Calculated properties

Task: estimate the PBE0 result for a neutral vacant oxygen site (Va_O) in NbOBrI2 (C2, #5) (30-atom supercell) (remark: doubtful: differences from other cells or methods may come from unequal k-meshes, smearings or other settings).
Answer: largest spin moment on one atom 0.414 μB

Q: What does TM give for NbNi3Se4 (niobium nickel selenide) (P-43m, #215) (remark: doubtful: the moment doesn't fit the electron count, so bands are partly filled on this k-mesh)?
A: The largest spin moment on one atom is 0.752 μB.

Q: What does DFT-PBEsol give for CrAsSe (Pca21, #29)?
A: The largest spin moment on one atom is 2.856 μB.

Q: What does HSE12s give for a (010)-cut slab of SrNiF4 (strontium nickel fluoride) (roughly 7 angstroms thick, using the ordered phase's crystallographic axes, outermost fluorine atoms replaced by chlorine)?
A: The largest spin moment on one atom is 1.800 μB.

Q: What does DFT-r2SCAN give for the (010) surface of Eu2CN2Cl2 (C2/m) (10.3 Å film)?
A: The largest spin moment on one atom is 6.843 μB.

Task: estimate the DFT-HSE06 result for Ba4TiRu3O12 (barium titanium ruthenium oxide) (R-3m, #166).
Answer: largest spin moment on one atom 1.263 μB

Q: What does DFT-r2SCAN give for Cs2LiDyBr6 (cesium lithium dysprosium bromide) (P4/mmm, #123)?
A: The largest spin moment on one atom is 4.799 μB.

Experiment gives Cu2Te2O5Cl2 (P-4) an ordered moment of 0.88 μB (single crystal, for Cu, 2 K, single-crystal neutron diffraction with polarimetry).
Task: estimate the DFT-r2SCAN result for Cu2Te2O5Cl2 (P-4, #81) (remark: not the ground state).
Answer: largest spin moment on one atom 0.659 μB

As measured, Mn2O3 (Pbca) has an ordered moment of 3.5 μB (for Mn, 2 K, neutron powder diffraction).
Q: What does r2SCAN+rVV10 give for Mn2O3 (manganese oxide) (Ia-3, #206)?
A: The largest spin moment on one atom is 3.562 μB.

Q: What does MS0 give for the (001) surface of Ba2VO4 (barium vanadium oxide) (I4/mmm, #139) (6.6 Å thick film)?
A: The largest spin moment on one atom is 0.984 μB.

Q: What does r2SCAN+D3(BJ) give for CsCdVCl6 (P312)?
A: The largest spin moment on one atom is 1.856 μB.

Q: What does DFT-r2SCAN give for a rhenium atom occupying a germanium lattice site (Re_Ge) (site 2 of 2) in Ge3N4 (P31c, #159) (substitution level 1/12) (remark: doubtful: two programs disagree under PBEsol)?
A: The largest spin moment on one atom is 0.473 μB.

Task: estimate the OFR2 result for a bromine atom occupying an oxygen lattice site (Br_O) (3-fold site) in M-type YTaO4 (substitution level 1/16) (remark: doubtful: differences from other cells or methods may come from unequal k-meshes, smearings or other settings).
Answer: largest spin moment on one atom 0.462 μB

Task: estimate the HISS result for the (100) BaMnAs2O8 surface (C2/m, #12) (12.1 Å thick film) (remark: not the ground state).
Answer: largest spin moment on one atom 2.759 μB

Q: What does DFT-PBEsol give for Mg2NiO3 (magnesium nickel oxide) (P-3m1, #164)?
A: The largest spin moment on one atom is 1.554 μB.

Task: estimate the PBEsol+U result for Li2CrF6 (lithium chromium fluoride) (P42/mnm, #136).
Answer: largest spin moment on one atom 1.997 μB